Computed values

| compound | symmetry | system | functional | result | expt. |
|---|---|---|---|---|---|
| gold tin indium antimonide AuSn4InSb4 | P2 | at a pressure of 6 GPa | DFT-r2SCAN | average volume per atom 25 Å³ per atom | - |
| Te | Pm-3m | at 6 GPa | DFT-PBEsol | average volume per atom 29 Å³ per atom | Te (P3121) at ambient pressure: volume 34.00 Å³/atom (diffraction) |
| yttrium nickel aluminum germanide Y2Ni4AlGe3 | P-4m2 | +1.5% [100] uniaxial strain | DFT-r2SCAN | density of states within about 0.2 eV of the Fermi energy 0.576 states/eV per atom; strain energy 1.746 meV/atom; stress along the uniaxial loading direction (positive for tension) 2.212 GPa | - |
| La12In3Al | P4/mmm | - | DFT-PBEsol | density of states within about 0.4 eV of the Fermi energy 1.200 states/eV per atom; G_VRH 22.03 GPa; E_Hill 56.56 GPa; stiffness matrix element C11 64.43 GPa; stiffness matrix element C12 33.33 GPa; stiffness matrix element C13 33.21 GPa | - |
| nickel zirconium tin oxide Ni2ZrSnO6 | R3 | spin-polarized, FM | SCAN | magnetic moment per atom 0.4 μ_B/atom | - |
| Ge6SnSi3C6 | Pm | - | r²SCAN0 | calculated minimum direct band gap 1.640 eV | - |
| lead tin telluride PbSn4Te5 | R-3m | - | PET-MAD-S 1.6 (machine-learned potential) | lowest zone-center optical phonon frequency (negative if imaginary) 14.40 cm-1 | - |
| uranium osmium carbide U2OsC2 | I4/mmm | +3.6% (001) biaxial strain | DFT (LDA) | lowest zone-center optical phonon frequency (negative if imaginary) 81.90 cm-1 | - |
| Hf4PdPtNi2Si4 | Pm | - | AM05 | harmonic mean of the directional hole effective masses 0.690 m_e | - |
| AsTeCl | - | two-dimensional crystal | DFT-r2SCAN | avg. NN distance rNN 2.741 Å; vertical distance between the top and bottom atoms 3.139 Å; lattice parameter a 3.907 Å; mean distance between the arsenic site and the 6 closest atoms 2.748 Å | - |
| Cs4Au2AsP | Amm2 | -0.8% [100] uniaxial strain | TASK | calculated E_gap 1.7 eV | - |
| LaMnPtGe2 | I-4m2 | -1% biaxial strain in the (001) plane | DFT-PBEsol | average volume per atom 18 Å³ per atom | - |